r2SCAN predicts that Hf2NbTi3C6 (space group C2/m) (-1.2% biaxial strain in the (001) plane) has a longest distance from Ti to its first shell of neighbours of 2.238 Å and a strain normal to the (001) plane of 0.579 %.
PBEsol gives GeSi3O8 (space group C2) (+2% biaxial strain in the (001) plane, other dimensions held) a hole mass (harmonic mean over directions) of 2.345 m_e, an energy relative to the unstrained cell of 1.376 meV/atom and a mean in-plane stress, positive in tension of 0.992 GPa.
LDA predicts that ZnSnPAs (space group I2₁2₁2₁) has a calculated band gap of 0.3 eV.
PBEsol gives Zr₂CoCuSn₂ intermetallic (space group P3m1) a formation energy of -0.5 eV per atom.
HSE06@PBE predicts that rhombohedral antimony triiodide (ε_biax = +2% in the (0001) plane) has a calculated band gap of 2.5 eV. As measured, unstrained SbI3 (R-3) has a band gap of 2.3 eV.
SevenNet-0 (machine-learned potential) predicts that Sr2TiPbO6 (space group P4/mmm) has an elastic constant C44 of 63.66 GPa.
PBEsol gives zinc titanium tin oxide (Zn₂TiSnO₆) (space group R3) (+1% uniaxial deformation along [0001]) a mean transverse strain of -0.267 %.
vdW-DF-cx predicts that aluminum yttrium oxide (AlYO₃) (space group P3m1) (at 6 GPa) (remark: without LO-TO splitting) has a highest zone-center phonon frequency of 695 cm⁻¹.
PET-OMat-S+D3(BJ) (machine-learned potential) predicts that magnesium orthosilicate (space group P3̄m1) (ε_biax = +1.5% in the (101̄0) plane) has a lowest optical phonon at the zone centre (negative if imaginary) of 138.7 cm⁻¹.
LDA gives Ba2LaFe3O9 (space group P-3m1) (at 5 GPa) a volume of 11 Å³ per atom.
PBE gives GeSnN₂ (space group R3̄m) a volume of 13 Å³ per atom.
PBE+D3(BJ) gives molybdenum niobium sulfide (MoNbS₄) (space group P6̄m2) (ε_biax = +1.2% in the (0001) plane) a density of states within about 0.2 eV of the Fermi level of 0.444 states/eV per atom, an energy relative to the unstrained cell of 4.079 meV/atom and a mean in-plane stress, positive in tension of 2.982 GPa.
PBEsol gives rock-salt lead telluride a volume of 33 Å³ per atom. Measurements on it find a volume of 33.61 Å³/atom (298 K, diffraction).
PBE predicts that Si₃Ge₃N₈ (space group R3) (remark: doubtful) has a hole mass (harmonic mean over directions) of 1.497 m_e.
PBEsol predicts that Zn₃As₂S₂Cl₈ (space group C2/m) has a mean distance from the As site to its 7 nearest neighbours of 2.877 Å.
rev-vdW-DF2 gives Pt₂PAsSe₆ (space group Cm) a mean distance from the Pt site to its 6 nearest neighbours of 2.570 Å.